Q: What does r2SCAN give for trigonal ordered Mg₀.₁₂₅Hg₀.₈₇₅S₀.₁₂₅Se₀.₈₇₅ (P3m1) (constrained to the MgCd₇SSe₇ lattice)?
A: The mean nearest-neighbour distance is 2.619 Å and the ⟨d_NN⟩ (Hg site, 4-fold coordination) is 2.642 Å.

Q: What does r2SCAN give for Zr2BTe (P63/mmc)?
A: The density of states N(E) averaged over approximately E_F ± 0.2 eV is 0.481 states/eV per atom.

Q: What does PET-MAD-S 1.6 (machine-learned potential) give for rhombohedral Li₂Zn₃Al (R3̄m) (remark: without LO-TO splitting)?
A: The top zone-centre optical mode is 382 1/cm.

Task: estimate the LDA result for cubic Pb₃SnO (Pm3̄m).
Answer: Hill-averaged Poisson ratio 0.348, longitudinal sound velocity v_l (polycrystalline) 3.074 km/s, polycrystalline shear wave velocity 1.485 km/s and θ_D from the mean sound velocity 171.9 K

Task: estimate the SevenNet-l3i5 (machine-learned potential) result for ZrMn3CoCu (R3m).
Answer: polycrystalline shear modulus in the Voigt-Reuss-Hill approximation 41.61 GPa, E_VRH 114.1 GPa, highest Γ-point phonon frequency of the simulation cell 321.5 1/cm, excess enthalpy over a mechanical mixture of F4̄3m ZrCo₄Cu and F4̄3m ZrMn₄Cu 13.74 meV per atom, Hill-averaged Poisson ratio 0.371 and longitudinal sound velocity v_l (polycrystalline) 4.986 km/s

Q: What does SevenNet-0+D3(BJ) (machine-learned potential) give for Ga2PbBr6 (R3) (-1.5% biaxial strain in the (0001) plane)?
A: The strain energy per atom is 1.318 meV per atom and the direction-averaged in-plane stress σ_ip (positive for tension) is -0.457 GPa.

Q: What does PBEsol give for tetragonal La₅YAu₄In₂ (I4mm)?
A: The cell volume per atom is 26.3 Å^3/atom.

Task: estimate the r²SCAN+rVV10 result for TiNiIn (P63/mmc) (on the lattice of TiPtIn).
Answer: density of states N(E) averaged over approximately E_F ± 0.2 eV 0.732 states/eV per atom, spin polarization near the Fermi level 27.24 % and highest spin moment of any atom 0.684 μ_B

Task: estimate the MS1 result for tetragonal BeCd₃S₄ (I4̄2m).
Answer: calculated smallest direct gap 2.177 eV

Q: What does PET-MAD-S 1.6 (machine-learned potential) give for trigonal Rb₂KAt₃ (P3̄m1)?
A: The formation energy from the elements is -1.56 eV per atom.

Q: What does PBEsol give for tetragonal BaMg₂PtAu (I4mm)?
A: The (ρλ)_ab is 17.60 10⁻¹⁶ Ω m², the ρλ along the c-axis is 13.40 10⁻¹⁶ Ω m², the Hill-averaged Poisson ratio is 0.344, the longitudinal sound velocity v_l (polycrystalline) is 3.276 km/s, the polycrystalline shear wave velocity is 1.597 km/s and the θ_D from the mean sound velocity is 187.1 K.

Q: What does EAM (force field) give for tetragonal TaPt₈ (I4/mmm) (uniaxial strain ∥ [100]: +1.6%, transverse dimensions constant)?
A: The strain energy per atom is 3.660 meV per atom and the axial stress under uniaxial loading (tensile positive) is 4.526 GPa.

Task: estimate the PBEsol result for Mn2FeCoAl8 (I4/mmm).
Answer: magnetic moment per atom 0.21 μ_B/atom

Task: estimate the PBEsol+D3(BJ) result for CsBeBr2Cl (Cmc21) (remark: doubtful: it includes the strain energy of another functional's geometry).
Answer: excess enthalpy over a mechanical mixture of Cmc21 CsBeCl₃ and Cmc21 CsBeBr₃ 2.445 meV per atom

Q: What does r2SCAN give for hexagonal VWN₂ (P6̄2m)?
A: The density of states N(E) averaged over approximately E_F ± 0.4 eV is 0.495 states/eV per atom, the polycrystalline shear modulus in the Voigt-Reuss-Hill approximation is 248.5 GPa, the E_VRH is 612.8 GPa, the highest Γ-point phonon frequency of the simulation cell is 690.7 1/cm, the Hill-averaged Poisson ratio is 0.233 and the longitudinal sound velocity v_l (polycrystalline) is 7.848 km/s.

Q: What does WC give for rhombohedral Al₂O₃ (R3m) ((0001) plane strained biaxially by -1.5%)?
A: The cell volume per atom is 9.0 Å^3/atom.
In the lab, unstrained Al2O3 (R-3c) shows a volume of 8.48 Å³/atom (diffraction).

Q: What does PBEsol give for monoclinic ordered AgAlSe₁.₅S₀.₅ (C2) (remark: doubtful)?
A: The relative permittivity ε_r (electronic contribution, averaged over directions) is 7.061 and the isotropically averaged refractive index n(λ → ∞) is 2.657.

Task: estimate the r2SCAN result for tetragonal Zn₂InPN₄ (I4̄).
Answer: conduction-band effective mass 0.26 m_e

Task: estimate the PBEsol result for tetragonal HfPt₂Ag (I4/mmm).
Answer: bulk modulus 214 GPa

Q: What does optPBE-vdW give for trigonal MgZn₂S₃ (P3m1) ((0001) plane strained biaxially by +0.5%)?
A: The strain energy per atom is 0.306 meV per atom and the direction-averaged in-plane stress σ_ip (positive for tension) is 0.624 GPa.

Task: estimate the DD-PBE0 result for rhombohedral AuAgCl₆ (R3̄) ((0001)-plane biaxial strain: -1.5%, cell clamped out of plane) (remark: doubtful: the step to a band edge, which was taken from another method's bands, may not hold here).
Answer: calculated smallest direct gap 1.276 eV

Task: estimate the HSE06 result for BaSrHgP2 (Cmc21).
Answer: calculated band gap 1.03 eV

Q: What does r2SCAN give for D03 Fe3Ga (Fm-3m)?
A: The formation energy from the elements is -0.06 eV per atom.

Q: What does HSE06 give for monoclinic Ba₂SrPbPt₂O₆ (Cm) ((010) plane strained biaxially by +1.6%)?
A: The cell volume per atom is 17.0 Å^3/atom.

Q: What does PET-OMAD-S (machine-learned potential) give for ScSbO4 (Cmmm) (remark: without LO-TO splitting)?
A: The top zone-centre optical mode is 736 1/cm.

Task: estimate the r²SCAN+rVV10+SOC result for Nb3Se2Te4 (P3m1).
Answer: cell volume per atom 26.3 Å^3/atom

Task: estimate the HSE06 result for rhombohedral CdBi₄Sb₄Se (R3m) (remark: doubtful).
Answer: calculated smallest direct gap 0.486 eV

Q: What does HSE06 give for α-SnS (Pnma) ((001) plane strained biaxially by -0.75%)?
A: The calculated smallest direct gap is 1.650 eV.
When unstrained SnS (orthorhombic puckered-layer (Pmcn), Pnma) is measured, the smallest direct gap is 1.28 eV (300 K, polarized reflection/transmission).

Task: estimate the LDA result for tetragonal LaPd₂Au₄ (I4/mmm).
Answer: density of states N(E) averaged over approximately E_F ± 0.2 eV 0.401 states/eV per atom

Task: estimate the PET-OMat-S (machine-learned potential) result for monoclinic PdCuZn₄ (C2/m).
Answer: cell volume per atom 14.1 Å^3/atom

Task: estimate the HSE06+BSE result for cubic ordered Rb₀.₅K₀.₅Br (Fm3̄m) (constrained to the RbKCl₂ lattice).
Answer: index of refraction at 589 nm (excitons included) 1.915

Task: estimate the r2SCAN result for orthorhombic Ta₂NbV₃Mn₆ (Cmmm) ((010) plane strained biaxially by +3%) (remark: without LO-TO splitting).
Answer: top zone-centre optical mode 326 1/cm